DFT results

DFT-PBEsol predicts that BaCaN4 (C2) (-1% biaxial strain in the (001) plane) (remark: without LO-TO splitting) has a highest optical phonon frequency at Γ of 1601 cm^-1.
DFT-r2SCAN predicts that Ti₃Ru₃BP₂ (No. 189) has a computed band-gap energy of 0.0 eV.
DFT-PBEsol predicts that Ca₂S₃O₃ (No. 5) (remark: doubtful) has a ⟨ε∞⟩ of 6.289 and a long-wavelength refractive index n∞ averaged over polarisation directions of 2.508.
DFT-HSE06 gives VMo (No. 65) a computed band-gap energy of 0.0 eV.
LDA (VWN) gives Mo₃Cu (No. 223) an electronic DOS in a window of about ±0.2 eV centered on the Fermi energy of 0.772 states/eV per atom.
r2SCAN+D4 gives Na3AuTe2 (R-3c) a lowest optical-branch frequency at the BZ center (negative for an imaginary mode) of 41.17 cm^-1, a ⟨ε∞⟩ of 5.095, a long-wavelength refractive index n∞ averaged over polarisation directions of 2.257 and a birefringence Δn (ne − no) of 0.662.
BEEF-vdW gives RuPdP (No. 216) a volume of 15 Å^3/atom.
r2SCAN+D3(BJ) predicts that YBiSe₂F₂ (No. 6) has a max. Γ phonon freq. (computed cell) of 372.0 cm^-1 and an E_mix (ref. BiSeF and YSeF, both P3m1) of -14.24 meV/atom.
EAM (force field) gives AuPd2 (Immm) a volume of 15 Å^3/atom.
DFT-r2SCAN gives calcium fluorosilicate (No. 225) (on the lattice of CaTiF6) an average nearest-neighbor distance of 1.802 angstrom and a ⟨d⟩ from the Si site to its 6 NNs of 1.716 angstrom.
DFT-PBEsol predicts that rock-salt SrO (Fm-3m) (+1% uniaxial strain along [110], other dimensions held) has an E(ε) − E(0) of 0.826 meV/atom and a σ (uniaxial, tension positive) of 1.669 GPa.
DFT-HSE06 predicts that Co2FeGa (P4/mmm) has a volume of 12 Å^3/atom. Measurements on Co2FeGa (Fm-3m) find a volume of 11.80 Å³/atom (diffraction).
DFT-HSE06 predicts that La₂B₃C (No. 44) has an electronic DOS in a window of about ±0.2 eV centered on the Fermi energy of 0.220 states/eV per atom.
DFT-r2SCAN gives HfIrPtAu (Pmmm) (remark: without LO-TO splitting) a highest optical phonon frequency at Γ of 169 cm^-1.
MACE-MPA-0+D3(BJ) (machine-learned potential) predicts that Sc2ZnSnN4 (Pm) has a lowest optical-branch frequency at the BZ center (negative for an imaginary mode) of 87.53 cm^-1.
DFT-r2SCAN gives MgCu4Sn (F-43m) an electronic DOS in a window of about ±0.2 eV centered on the Fermi energy of 0.142 states/eV per atom.
SevenNet-0+D3(BJ) (machine-learned potential) predicts that InGa₄P₃As₂ (No. 160) (+1% uniaxial strain along [11-20]) (remark: without LO-TO splitting) has a highest optical phonon frequency at Γ of 356 cm^-1.
optB88-vdW gives trigonal Se (P3121) (remark: doubtful: it relaxed to a cell whose proportions differ from the given one's by over 8%; without LO-TO splitting) a highest optical phonon frequency at Γ of 199 cm^-1. When it is measured, the highest zone-centre phonon is 237 cm⁻¹ (trigonal, A1 Raman).
DD-r2SCANH predicts that Rb2Ag2ThO4 (C2/m) (on the lattice of Rb2Na2ThO4) has a computed Eg (direct) of 3.633 eV.
DFT-PBEsol predicts that Sr₃Ti₂ZrO₉ (No. 164) (remark: doubtful) has a hole conductivity effective mass (directional harmonic mean) of 1.175 mₑ.
B3PW91 gives KAuP₂ (No. 8) a computed band-gap energy of 1.2 eV.
r2SCAN+D3(BJ)-ATM gives Cs₄TeSeS₄ (No. 8) an enthalpy of formation of -1.1 eV atom⁻¹.
DFT (LDA) gives LaCuGaAl₂ (No. 44) an electronic DOS in a window of about ±0.2 eV centered on the Fermi energy of 0.288 states/eV per atom.
LAK gives dicobalt boride (No. 140) (at 8 GPa) an electronic DOS in a window of about ±0.2 eV centered on the Fermi energy of 0.399 states/eV per atom, a spin polarisation of the electronic states near the Fermi level of -51.87 % and a largest atomic spin magnetic moment of 1.479 μB. When Co2B (I4/mcm) at ambient pressure is measured, the ordered moment is 0.81 μB (single crystal, for Co, magnetometry).
DFT-HSE06 gives Ti₃CuB₄ (No. 47) (remark: doubtful: it includes the strain energy of another functional's geometry) an enthalpy of formation of -0.9 eV atom⁻¹.
MACE-MPA-0 (machine-learned potential) gives Ba2PtCuN (P4/mmm) a lowest optical-branch frequency at the BZ center (negative for an imaginary mode) of 39.80 cm^-1.
DFT-PBEsol predicts that Cs₅AuO₂Te (No. 123) has a compression modulus of 21 GPa.
SCAN gives Hf₂TaCN₂ (No. 139) a volume of 11 Å^3/atom.
vdW-DF2 predicts that CsBiS₂ (No. 160) has a hole conductivity effective mass (directional harmonic mean) of 1.763 mₑ.
vdW-DF3-opt2 predicts that Ga4PAsSb2 (Pmm2) (-0.75% uniaxial strain along [010]) has an E(ε) − E(0) of 0.393 meV/atom and a σ (uniaxial, tension positive) of -0.546 GPa.
DFT-r2SCAN gives TiNbC (No. 8) a mean bond length at the Nb site for 3-fold coordination of 2.177 angstrom and a mean bond length at the Ti site for 3-fold coordination of 2.140 angstrom.
optB88-vdW gives GaGe₂Sb (No. 122) a computed band-gap energy of 0.0 eV.